1. B2 Nb1 O6 Rb1 (Pmn21, No. 31): r2SCAN B/G 1.83, longitudinal speed of sound 4.92 km/s, transverse wave speed cT 2.77 km/s, average sound speed v_avg 3.08 km/s, Debye temperature θD 380 K, minimum phonon thermal conductivity 1.0 W/(m·K)
2. Co3 Ir2 Ni4 (C2/m, No. 12): r2SCAN Co–Co nearest-neighbor distance 2.43 Å, nearest-neighbour bond length d(Co–Ir) 2.50 Å, nearest-neighbour bond length d(Co–Ni) 2.50 Å, Ni–Ni nearest-neighbor distance 2.52 Å
3. Fe2 O9 Rh1 Sr3 (P4/mmm, No. 123): HSE06 calculated energy gap 0.0 eV
4. B4 Mn3 W1 (Pm, No. 6): r2SCAN fractional change in magnetic moment per fractional change in volume 1.30, modulus of hydrostatic compression 251 GPa
5. F2 Pb1 (Fm-3m, No. 225): r2SCAN calculated smallest direct gap 5.07 eV, calculated Eg (with SOC) 4.52 eV; vs experiment: band gap 5.0 eV (CaF2 type, approximate), band gap 5.84 eV (298 K, reflectance)
6. K5 Na1 O3 (C2/m, No. 12): r2SCAN K 3p orbital occupancy per atom 6.0, VBM-referenced center of mass of the occupied K 3p partial DOS -13.41 eV, O 2p orbital occupancy per atom 5.4, VBM-referenced center of mass of the occupied O 2p partial DOS -0.41 eV
7. As1 Ba1 Pd1 (P-6m2, No. 187): r2SCAN+rVV10 CIE 1976 lightness 76, CIELAB red-green coordinate a* -5, CIE b* 12, C* 13
8. C11H18N4O2S2 (P-1, No. 2): HSE06 calculated energy gap 3.5 eV
9. Na1 P5 (Pnma, No. 62): r2SCAN average Bader volume per Na atom 10.1 Å³, average Bader volume per P atom 23.3 Å³
10. Cd2 O1 Se1 (Cmc21, No. 36): r2SCAN mean Bader charge on cadmium atoms 1.04 e, mean Bader charge on oxygen atoms -1.20 e, mean Bader charge on selenium atoms -0.88 e
11. CsRbGeS3 (C2/m): r2SCAN+rVV10 C46 0.1 GPa
12. Tl3U2NpS6 (C2/m): r2SCAN+rVV10 nearest-neighbour bond length d(U–S) 2.80 Å, nearest-neighbour bond length d(Np–S) 2.81 Å, nearest-neighbour bond length d(Tl–S) 3.22 Å
13. O6 V2 Yb1 (C2/m, No. 12): r2SCAN+U O 2p orbital occupancy per atom 4.8, centroid of the occupied O 2p PDOS (EF = 0) -4.69 eV
14. Y2AuSe (Cmcm): r2SCAN enthalpy of formation -1.5 eV/atom
15. KCo2CrCl8 (R-3): r2SCAN+U+rVV10 nearest-neighbour bond length d(Co–Cl) 2.20 Å, nearest-neighbour bond length d(Cr–Cl) 2.35 Å, nearest-neighbour bond length d(K–Cl) 3.52 Å
16. Ba3 Ga4 Zn2 (P-6m2, No. 187): r2SCAN average Bader volume per Ba atom 30.3 Å³, average Bader volume per Zn atom 26.5 Å³, average Bader volume per Ga atom 28.6 Å³
17. K2AuPO4 (P21/m): HSE06 calculated energy gap 3.2 eV
18. Mn1 Na3 Se6 Ti2 (P-1, No. 2): r2SCAN calculated smallest direct gap 0.39 eV
19. RbNbOCl4 (C2): HSE06 calculated smallest direct gap 3.77 eV, calculated Eg (with SOC) 3.72 eV
20. AuInSn (P-1): r2SCAN bare Drude plasma energy 5.96 eV, lowest principal unscreened plasma frequency 4.96 eV, position of the lowest plasmon resonance 12.38 eV, negative of the ratio of the real to the imaginary part of the permittivity at 633 nm 0.59, solar-weighted absorptance of an optically thick sample 27 %, visible transmittance T_vis at a film thickness of 10 nm 14 %
21. Pd5Ag4 (I4/mmm): r2SCAN calculated energy gap 0.0 eV
22. Zr3Ni4As4 (I-42m): r2SCAN basal-plane hole effective mass 0.84 mₑ, hole eff. mass (c direction) 0.86 mₑ
23. Si1 Ti3 (P63/mmc, No. 194): r2SCAN enthalpy of formation -0.5 eV/atom
24. Ga1 Pd2 Te3 (P-3m1, No. 164): r2SCAN+rVV10 bulk resistivity times mean free path along the axis where the product is largest 32.0 ×10⁻¹⁶ Ω m²
25. CeAm2N3 (Immm): r2SCAN g(EF) 0.89 per eV per atom
26. La2 N3 Zn2 (C2/m, No. 12): r2SCAN C11 223 GPa, C12 71.6 GPa, C13 86.4 GPa, C22 239 GPa, C23 75.6 GPa, C33 226 GPa
27. SrCdSbBr (R-3m): HSE06 calculated energy gap 1.0 eV
28. Co2 P1 Pd1 (Cmcm, No. 63): r2SCAN (remark: metallic, and in good metals electrons carry most of the heat) B/G 2.59, longitudinal speed of sound 5.75 km/s, transverse wave speed cT 2.90 km/s, average sound speed v_avg 3.25 km/s, Debye temperature θD 425 K, minimum phonon thermal conductivity 1.2 W/(m·K)
29. AmRe3O12 (P63/m): r2SCAN volume 18 A^3/atom
30. Cd1 Lu3 N1 (Pm-3m, No. 221): r2SCAN average Bader volume per Lu atom 16.7 Å³, average Bader volume per Cd atom 37.4 Å³, average Bader volume per N atom 14.4 Å³
31. Nb6 Sn1 Zn1 (Cmmm, No. 65): r2SCAN bare Drude plasma energy 3.79 eV, lowest principal unscreened plasma frequency 3.26 eV, position of the lowest plasmon resonance 19.24 eV, negative of the ratio of the real to the imaginary part of the permittivity at 633 nm 0.01, solar-weighted absorptance of an optically thick sample 38 %, visible transmittance T_vis at a film thickness of 10 nm 16 %
32. Ni1 Pd2 Te4 (C2/m, No. 12): r2SCAN G-modulus 27.8 GPa, Young modulus 75.2 GPa, Poisson's ratio 0.35, mass density 8.33 g/cm^3, modulus of hydrostatic compression 83.0 GPa, universal anisotropy index A^U 0.66